- Tl2Ga2SSe3 [P3m1]: PBE+D3(BJ) formation energy from the elements -0.3 eV per atom
- RhNiCu [I4mm], (001)-plane biaxial strain: -1%: GGA-PBE magnetization M 0.4 μB per atom
- MgHg3O4 [P3m1]: GGA-PBEsol formation energy from the elements -0.8 eV per atom
- hexagonal close-packed Lu: GGA-PBEsol cell length a 3.446 angstrom, c 5.355 angstrom, density 10.55 g/cm³, mean NN distance 3.336 angstrom [experiment: a = 3.503, c = 5.551 Å (α, hcp), density 9.84 g/cm³ (hcp)]
- InGa3O6 [Cm], +4.5% biaxial strain in the (010) plane: GGA-PBE calculated smallest direct gap 1.291 eV [experiment: In0.5Ga1.5O3 (alloy, monoclinic beta-Ga2O3 type (dominant), C2/m): band gap 4.55 eV (film)]
- Sr2TiHfO6 [I4/m]: SevenNet-0+D3(BJ) (machine-learned potential) V/N 13 A^3/atom
- Mo2CoPdSi2 [R-3m]: LDA V/N 15 A^3/atom
- In2BSb3 [Imm2], uniaxial [001] strain of +2.4%, laterally clamped: r2SCAN+D4 DOS near E_F (about ±0.2 eV) 0.046 states/eV per atom
- LuBiAl2O6 [Fm-3m]: PBE0@PBE calculated energy band gap 4.7 eV
- MnFeCo2Ni4 [Pmm2], +1.2% uniaxial strain along [001]: MEAM (force field) V/N 11 A^3/atom
- Pd4Se [P-42_1c], (001)-plane biaxial strain: -1%: GGA-PBEsol V/N 15 A^3/atom
- GaSe, isolated sheet, under an in-plane biaxial strain of -1.2%: HSE06@PBE IP 6.4 eV
- FePtPd2Ni4 [Pmm2], +1% biaxial strain in (010), no Poisson relaxation: GGA-PBEsol calculated energy band gap 0.0 eV
- Cu2InAlTe4 [I-4], -2.4% uniaxial strain along [110]: GGA-PBEsol c 12.33 angstrom, density 5.807 g/cm³, mean NN distance 2.583 angstrom, shortest Te nearest-neighbour distance 2.540 angstrom, maximum distance from Te to its first-shell neighbors 2.793 angstrom, mean strain normal to the load axis 0.739 %
- SnF2Br2 [Cmmm]: optB86b-vdW electron effective mass 0.39 m_e
- rhombohedral FeF3 [R-3c], (0001)-plane biaxial strain: -1.5%: PBE+U maximum site-projected spin moment 4.470 Bohr magnetons [experiment: unstrained FeF3 (rhombohedral, R-3c): ordered moment 4.45 μB (for Fe, neutron diffraction)]
- AsGaSe2Te [Cm]: LDA (remark: doubtful: it includes the strain energy of another functional's geometry) formation energy from the elements -0.2 eV per atom
- BeCl2 [P-3m1]: LDA bulk elastic modulus 35 GPa
- CuAu-ordered Ga2AsP [P-4m2], (001)-plane biaxial strain: +1%: GGA-PBEsol V/N 22 A^3/atom
- Cs4CrPtF12 [R-3m]: HSE magnetization M 0.1 μB per atom
- KLaTi2O6 [Pmm2], uniaxial strain ε = -2.4% along [001]: GGA-PBE calculated energy band gap 1.9 eV
- GaAlN2 [P3m1]: GGA-PBE calculated energy band gap 2.9 eV
- MoSSe, isolated sheet: GGA-PBEsol calculated energy band gap 1.7 eV
- MgZn2O3 [Cmc2_1]: GGA-PBEsol formation energy from the elements -1.9 eV per atom